Simulation summary

Compound & Space group & System & Functional & Remark & Result & lab value \\
\hline
ordered Ga0.5In0.5P0.5Sb0.5 & No. 160 & ε_[0001] = +1.6%, uniaxial & PET-MAD-S 1.6 (machine-learned potential) & - & lowest zone-center optical phonon frequency (negative if imaginary) 53.60 cm⁻¹ & - \\
Al5Co2MnPtAu & No. 6 & lattice fixed to that of Al5Co2MnPtNi & PBEsol & - & near-Fermi-level density of states (DOS, window half-width ≈ 0.2 eV) 0.512 states/eV per atom; spin polarization ratio near the Fermi energy -0.05 %; maximum site-projected spin moment 0.973 Bohr magnetons & - \\
Ta2O5 & C2/m & - & PBEsol & - & shortest O–X distance (X in the first shell) 1.857 angstrom; longest center-to-vertex distance in the O coordination polyhedron 2.070 angstrom & - \\
Lu2FeAl3 & No. 166 & - & optB88-vdW & doubtful: it includes the strain energy of another functional's geometry & formation energy -0.4 eV atom⁻¹ & - \\
Pb2ZrRuO6 & No. 99 & - & HSE06 & - & maximum site-projected spin moment 1.446 Bohr magnetons & - \\
TaSbO5 & No. 38 & - & RPBE & - & orientationally averaged effective hole mass (harmonic average) 2.010 m_e & - \\
CdMnSSe & No. 156 & AFM, alternating (10-10) planes & PBE & - & calculated Eg 0.8 eV & - \\
TaNbO5 & No. 11 & sheared by +1.5% between the [001] and [010] axes & PBEsol & doubtful & orientationally averaged effective hole mass (harmonic average) 2.443 m_e & - \\
Co2CuIn & No. 156 & - & PET-OMat-S (machine-learned potential) & - & lowest zone-center optical phonon frequency (negative if imaginary) 70.90 cm⁻¹ & - \\
SmCo2Al3 & P6/mmm & +0.5% biaxial strain in the (0001) plane & WC & doubtful & near-Fermi-level density of states (DOS, window half-width ≈ 0.2 eV) 2.312 states/eV per atom; spin polarization ratio near the Fermi energy 72.16 % & - \\
ordered Hf0.5Zr0.5S2 & No. 10 & -2% equibiaxial strain in (100) & PBEsol & - & orientationally averaged effective hole mass (harmonic average) 0.596 m_e & - \\
Sr2Nb2O7 & No. 36 & - & PET-OMAD-S (machine-learned potential) & - & V/N 14 Å^3/atom & volume = 13.58 Å³/atom (diffraction) \\
Cu & No. 225 & - & WC & - & near-Fermi-level density of states (DOS, window half-width ≈ 0.2 eV) 0.296 states/eV per atom; mean Fermi speed 10.92 10⁵ m/s & - \\
ordered SnS0.25Se0.25Te0.5 & No. 10 & +1.5% equibiaxial strain in (001) & PET-OMAD-S (machine-learned potential) & - & E(ε) − E(0) 2.326 meV atom⁻¹; mean biaxial stress (tension positive) 0.849 GPa & - \\
Pd6GeSi2 & P-62m & +1% uniaxial strain along [11-20] & r2SCAN & - & unit cell dimension a 6.545 angstrom; c lattice constant 3.500 angstrom; mass density 9.748 g/cm3; mean nearest-neighbour distance 2.479 angstrom; shortest Ge–X distance (X in the first shell) 2.506 angstrom; longest center-to-vertex distance in the Ge coordination polyhedron 2.619 angstrom & - \\
Ti3NiSi4 & No. 6 & -4.5% equibiaxial strain in (100) & PBE & - & calculated Eg 0.0 eV & - \\
WS2 & No. 62 & - & r2SCAN & doubtful: it includes the strain energy of another functional's geometry & formation energy -0.3 eV atom⁻¹ & WS2 (hexagonal, P63/mmc): formation enthalpy = -259.4 kJ/mol (298 K) \\
Sn2WSiO8 & R3m & - & LDA & - & calculated Eg 1.8 eV & - \\
Cu2SnMoSe6 & No. 146 & - & r2SCAN & doubtful: it includes the strain energy of another functional's geometry & formation energy -0.3 eV atom⁻¹ & - \\
CeNiSn & No. 194 & at p = 1.5 GPa & PET-OMat-S (machine-learned potential) & - & V/N 22 Å^3/atom & CeNiSn (Pnma) at ambient pressure: volume = 21.77 Å³/atom (diffraction) \\
Sn2W2MoS10 & - & two-dimensional crystal & PBEsol & - & formation energy -0.5 eV atom⁻¹ & - \\
2H-CuAlO2 & No. 194 & - & MACE-MPA-0 (machine-learned potential) & - & V/N 10 Å^3/atom & volume = 9.99 Å³/atom (diffraction) \\
Ir2PtNiSi4 & No. 6 & -1.2% equibiaxial strain in (100) & PBEsol & - & V/N 14 Å^3/atom & - \\
AuGaAl & No. 216 & +4.5% equibiaxial strain in (001) & revPBE & - & calculated Eg 0.0 eV & - \\